[PBEsol] YSc2In2N5 (space group C2/m): theoretical VBM–CBM gap = 1.36 eV
[PET-MAD-S 1.6 (machine-learned potential)] Nb3 Ru4 Ta1 (space group Cmmm), (010) facet, 6.0 Å film: surface energy = 3.17 J m⁻²
[PBE] α-germanium, (111) facet, 19.7 Å film, hydrogen-capped: electron affinity = 3.84 eV
[rev-vdW-DF2] AlB2-type niobium diboride, under +1.2% of biaxial strain in the (0001) plane: density of states within about 0.4 eV of the Fermi energy = 0.318 states/eV per atom
[r2SCAN] C1 Cr1 Mo3 N3 (space group P3m1): density of states within about 0.4 eV of the Fermi energy = 0.443 states/eV per atom
[LAK] Mo1 O9 W2 (space group P-3m1) (remark: doubtful: it includes the strain energy of another functional's geometry): formation energy referenced to the Pm-3m phases of WO3 and MoO3 = 1.356 meV/atom
[r2SCAN] Ba1 C1 Cl1 N1 S1 (space group P21/m): volume = 23.5 Å³/atom; vs measured: volume 23.32 Å³/atom (diffraction)
[LDA] Si3C2Ge (space group Imm2), (100) surface, 8.1 Å film: electron affinity = 5.02 eV